Simulation summary

PBE+D3(BJ) predicts that Zn2NCl [P3m1, trigonal] (+3% biaxial strain in the (0001) plane, other dimensions held) (remark: doubtful: the gap is so narrow that the bands may be crossed or inverted) has a calculated VBM–CBM gap of 0.07 eV. In the lab, unstrained Zn2NCl (Pna21) shows a band gap of 3.21 eV.

HSE06@PBE predicts that Al3Y2BN6 [Cm, monoclinic] has a calculated VBM–CBM gap of 3.21 eV.

GW (G₀W₀@PBE) gives cinnabar-type mercury selenide (+0.75% biaxial strain in the (0001) plane) a calculated VBM–CBM gap of 1.16 eV. Measurements on unstrained HgSe (F-43m) find a band gap of 0.0 eV (zero-gap material).

PBEsol gives ordered Sn0.5625Si0.4375 [Cm, monoclinic] (+3.6% biaxial strain in the (001) plane) a calculated VBM–CBM gap of 0.00 eV.

PBEsol gives TiSi2GeO8 [P-1, triclinic] a calculated VBM–CBM gap of 1.70 eV.

HSE06 predicts that Zr2LaKO6 [I-42m, tetragonal] (at 1.5 GPa) has a calculated VBM–CBM gap of 5.48 eV.

HSE06@PBE predicts that Zn2SO4 [P2/c, monoclinic] has a calculated VBM–CBM gap of 3.48 eV.

PBE gives copper(I) oxide [Pn-3m, cubic] (+1.6% biaxial strain in the (110) plane) a calculated VBM–CBM gap of 0.40 eV. When unstrained Cu2O (cuprite, Pn-3m) is measured, the band gap is 2.1 eV.